DFT results

Q: What does r2SCAN+rVV10 give for an ultrathin sheet of As2Se3 in C2/m (layer number N = 1)?
A: The ionisation energy is 5.3 eV.

Q: What does HSE06 give for a substitutional Te impurity at the I site in a sheet of MgI2 (substitution level 1/24)?
A: The ionisation energy is 6.6 eV.

Task: estimate the PBE result for the Cd3S2Se (11-20) surface in P3m1 (film thickness 8.5 Å).
Answer: ionisation energy 5.9 eV

Q: What does r2SCANh give for an ultrathin sheet of GeSb2Se2Te2 in R3m (layer number N = 1) (remark: doubtful)?
A: The ionisation energy is 4.6 eV.

Q: What does PBEsol give for the (001) surface of TiO2-II in Pbcn (4.9 Å film)?
A: The ionisation energy is 7.0 eV.
In the lab, TiO2 (P42/mnm) shows an ionisation energy of 7.36 eV (single crystal, (001) face, photoelectron spectroscopy).

Task: estimate the HSE06@PBE result for the Te2GeO6 (010) surface in P21/c (film thickness 13.8 Å).
Answer: ionisation energy 7.8 eV

Task: estimate the LDA result for an ultrathin sheet of BN in P-6m2 (layer count 2) (remark: doubtful).
Answer: ionisation energy 6.2 eV

Task: estimate the PBEsol result for the CsYHgSe3 (110) surface in Cmcm (film thickness 4.1 Å).
Answer: ionisation energy 4.9 eV

Q: What does r2SCAN+D3(BJ)-ATM give for an ultrathin sheet of beta-GaS in P63/mmc (layer count 4)?
A: The ionisation energy is 6.0 eV.
In the lab, GaS (P63/mmc) shows an ionisation energy of 6.5 eV (ultraviolet photoemission in ultrahigh vacuum).

Q: What does HSE06@PBE give for an ultrathin sheet of Sn2BiSb3Te8 in Cm (layer count 2)?
A: The ionisation energy is 4.8 eV.

Q: What does PBEsol give for the (001) surface of karrooite (MgTi2O5) in Cmcm (10.0 Å film)?
A: The ionisation energy is 6.1 eV.

Task: estimate the LAK result for an ultrathin sheet of CdTiCl6 in C2 (layer number N = 1).
Answer: ionisation energy 8.3 eV

Task: estimate the rev-vdW-DF2 result for an ultrathin sheet of SnGeBi4Te8 in C2/m (layer number N = 1).
Answer: ionisation energy 5.2 eV

Task: estimate the PBE+D3(BJ) result for an ultrathin sheet of 4H-SnS2 (layer number N = 1).
Answer: ionisation energy 6.8 eV
Experiment gives SnS2 (P-3m1) an ionisation energy of 6.44 eV (single crystal, 300 K, slight surface contamination, possible band bending, XPS).

Q: What does HSE06@PBE give for a neutral S-on-Ge antisite in a sheet of GeS (calculated in a cell of 32 atoms) (remark: doubtful)?
A: The ionisation energy is 5.5 eV.

Task: estimate the r2SCAN+D3(BJ) result for a sheet of TiS3 in P21/m (3 layers).
Answer: ionisation energy 5.6 eV

Task: estimate the r²SCAN result for the LaYO3 (11-20) surface in P-3m1 (film thickness 3.8 Å).
Answer: ionisation energy 4.5 eV

Task: estimate the LDA result for an ultrathin sheet of Ge4SeS3.
Answer: ionisation energy 4.6 eV

Q: What does HSE06 give for the (110) surface of zinc-blende GaSb in F-43m (13.0 Å film)?
A: The ionisation energy is 4.9 eV.
Experiment gives the (110) surface of GaSb (F-43m) an ionisation energy of 4.91 eV ((110) face).

Q: What does HSE06@PBE give for the 2H-AlP (10-10) surface (film thickness 16.6 Å)?
A: The ionisation energy is 6.1 eV.

Task: estimate the LDA result for the BeCdHgSe3 (11-20) surface in P3m1 (film thickness 6.1 Å).
Answer: ionisation energy 5.9 eV

Q: What does LDA give for an ultrathin sheet of 3R-WS2 in R3m (layer count 5) (remark: doubtful)?
A: The ionisation energy is 5.4 eV.
In the lab, WS2 (R3m) shows an ionisation energy of 5.74 eV (film, 1 layer).

Q: What does HSE06@PBE give for the Cd3SSeTe (010) surface in Imm2 (film thickness 8.9 Å)?
A: The ionisation energy is 5.9 eV.

Q: What does HSE06@PBE give for an ultrathin sheet of CaH2O2?
A: The ionisation energy is 6.4 eV.